We ran DFT (r2SCAN) on a neutral vacant Ru site in LaRuGe [P4/nmm] (24-atom host supercell, chemical potentials taken from the elemental phases) and found that its E_form is 1.41 eV.
We ran SOGGA on a (110)-oriented surface of PbClBr [Pnma] (slab thickness = 5.9 Å) and found that its electron affinity (EA) is 3.28 eV.
We ran DFT (r2SCAN) on Te substituting for S (site 1 of 2) in Zn3S2Se [P63mc] (1 in 16) and found that its energy of substitution is 1.25 eV.
When Li₄Ba₂As₃P [Amm2] is calculated with DFT (PBEsol), the B_0 is 43 GPa.
We ran BLYP on OsRuP4 [P2/m] (remark: doubtful: it includes the strain energy of another functional's geometry) and found that its enthalpy of formation is -0.41 eV per atom.
When Cd at the Tl position in NaLa₂TlTe₄ [P2/m] (1/4 substitution) is calculated with r²SCAN+rVV10 (remark: doubtful), the total magnetization of the cell is 0.952 Bohr magnetons.
We ran DFT (r2SCAN) on P at the N position (site 4 of 5) in Sc₃GaAlN₅ [R3m] (1/20 substitution) and found that its energy of substitution is 3.77 eV.
When Ni substituting for Fe in Ba2FeWO6 [Fm-3m] (1 in 4) is calculated with DFT (r2SCAN), the lattice parameter along the a axis is 8.099 angstrom, the mean distance between the dopant and its 6 nearest neighbours is 2.107 angstrom and the relative change in volume per atom is -0.062 %.
We ran DFT (PBEsol) on a (100)-oriented surface of InGa₂N₂As [Imm2] (slab thickness = 3.4 Å) and found that its γ_surf is 0.51 J/m².
When As substituting for V in VPt3 [Pm-3m] (25% As) is calculated with PBEsol+DMFT, the maximum dynamically screened moment of a d shell in the paramagnetic state is 1.187 Bohr magnetons and the instantaneous d-shell moment (maximum over sites) is 2.151 Bohr magnetons.
When BaRuO₃ [Imma] is calculated with DFT (PBEsol), the volume is 12.6 Å^3/atom. As measured, BaRuO3 (R-3m) has a volume of 13.78 Å³/atom (diffraction).
When neutral Pt on the Fe site in FeCo₃Pt₄ [I4/mmm] (32-site supercell) is calculated with DFT (r2SCAN), the avg. 1NN radial relaxation around the defect (+ outward, − inward) is 0.030 angstrom and the largest atomic shift in the host crystal is 0.056 angstrom.